| Compound | Symmetry | System | Method | Remark | Result | experiment |
|---|---|---|---|---|---|---|
| CaMg5GaSn | C2/c | - | OFR2 | - | computed VBM–CBM gap 0.00 eV | - |
| Cu3SbTe4 | Fmm2, orthorhombic | I-4 site ordering | PET-OMat-S (machine-learned potential) | - | average volume per atom 28.6 Å³ per atom | - |
| Ga4Ir2Sc | R-3m, rhombohedral | - | r2SCAN | - | unit-cell edge length a 4.317 Å; cell parameter along the c axis 20.85 Å; mass density 10.48 g/cm^3; average distance from each atom to its closest neighbor 2.557 Å | - |
| Co5PtNi2 | I4/mmm | - | AM05 | - | magnetization M 1.26 μ_B/atom | - |
| Au2Sr2PAs | P-6m2, hexagonal | uniaxial [11-20] strain of +2.4%, laterally clamped | PBEsol | - | E(ε) − E(0) 6.296 meV/atom; stress along the uniaxial loading direction (positive for tension) 3.574 GPa | - |
| C5H11NO2 | P21/c, monoclinic | P = 4 GPa | MGGAC | doubtful | mh* (harmonic average over directions) 3.248 m_0 | - |
| AlCuPt2 | Cmmm, orthorhombic | - | HSE06 | - | bulk modulus B0 207 GPa | - |
| Co6PtMn5 | Cmmm, orthorhombic | - | r2SCAN | doubtful | electron spin polarization in an energy window around EF 8.53 % | - |
| TaMo2S4 | C2/m | on the lattice of VMo2S4 | PBEsol+SOC | - | computed VBM–CBM gap 0.00 eV | - |
| coesite (SiO2) | C2/c | +1.6% biaxial strain in the (010) plane | r2SCAN | - | mh* (harmonic average over directions) 4.054 m_0; E(ε) − E(0) 4.096 meV/atom; avg. in-plane stress (+ = tension) 3.982 GPa | - |
| CdPbSTe | R3m, rhombohedral | - | PET-MAD-S 1.6 (machine-learned potential) | - | average volume per atom 34.8 Å³ per atom | - |
| Ni7Sn | Fm-3m | at 4.5 GPa | MACE-MPA-0 (machine-learned potential) | - | average volume per atom 11.6 Å³ per atom | - |
| TiCoScSi2 | C2/m, monoclinic | under biaxial strain of +3% in the (100) plane | r2SCAN | - | average volume per atom 15.4 Å³ per atom | - |
| VSrO2H | P4/mmm, tetragonal | - | PBEsol | - | E_form -2.09 eV per atom | - |
| RbCl (rubidium chloride) | R3m, rhombohedral | - | PBEsol | - | mh* (harmonic average over directions) 1.675 m_0 | - |
| AlNb3N2 | P63/mmc, hexagonal | under biaxial strain of -3% in the (0001) plane | r²SCAN+SOC | - | density of states N(E) averaged over approximately EF ± 0.4 eV 0.545 states/eV per atom; E(ε) − E(0) 1.501 meV/atom; avg. in-plane stress (+ = tension) -0.007 GPa | - |
| PbTa7O9 | P4/mmm | - | PBEsol | - | E_form -2.09 eV per atom | - |
| Pt2Mg4YSr | Amm2, orthorhombic | -1% [100] uniaxial strain | MACE-MPA-0 (machine-learned potential) | - | average volume per atom 23.2 Å³ per atom | - |
| HfSe | P63/mmc, hexagonal | - | LDA+SOC | - | density of states N(E) averaged over approximately EF ± 0.2 eV 0.262 states/eV per atom | - |
| CdO (cadmium oxide) | Fm-3m, cubic | -3% [001] uniaxial strain | HSE06 | doubtful | computed VBM–CBM gap 0.78 eV | CdO (Fm-3m): optical gap = 2.29 eV (polycrystal, direct, Burstein-shifted, electron concentration 0.9 to 1.6e20 cm-3, photocurrent quantum yield spectra) |
| C7H3IN4 | P21, monoclinic | P = 3 GPa | LDA | - | mh* (harmonic average over directions) 1.049 m_0 | - |
| ZnCd2S2Se | Imm2, orthorhombic | - | PBE0@PBE | - | computed VBM–CBM gap 2.78 eV | - |
| Ge4SiC5 | R3m | at 2 GPa | r²SCAN+rVV10 | - | relative volume change -1.938 % | - |
| C16H2Br2F10N4 | P-1, triclinic | P = 4 GPa | HSE06+D3 | - | average volume per atom 10.6 Å³ per atom | C16H2Br2F10N4 (P-1) at ambient pressure: volume = 12.45 Å³/atom (100 K, diffraction) |
| CsKTeSe | P3m1 | +2.4% uniaxial strain along [11-20] | PBEsol | - | average volume per atom 42.1 Å³ per atom | - |
| PbPdMgLi | F-43m, cubic | - | LDA | doubtful: it includes the strain energy of another functional's geometry | E_form -0.47 eV per atom | - |
| GaB4NP4 | R3m | - | SCAN+rVV10 | - | E_form -0.15 eV per atom | - |
| Pt6CrHf | P4/mmm, tetragonal | - | r2SCAN | - | computed VBM–CBM gap 0.00 eV | - |
| IrNbPb2O6 | Fm-3m, cubic | - | SevenNet-l3i5 (machine-learned potential) | - | E_form -1.44 eV per atom | - |
| ScHf2Fe9 | R-3m | - | PBEsol | - | magnetization M 1.07 μ_B/atom | - |
| C2N2S3 | Pnma, orthorhombic | - | r²SCAN+D3(BJ) | - | me* 0.81 m_0 | - |
| In4SeS3 | Cm, monoclinic | - | r²SCAN0 | - | computed VBM–CBM gap 2.27 eV | - |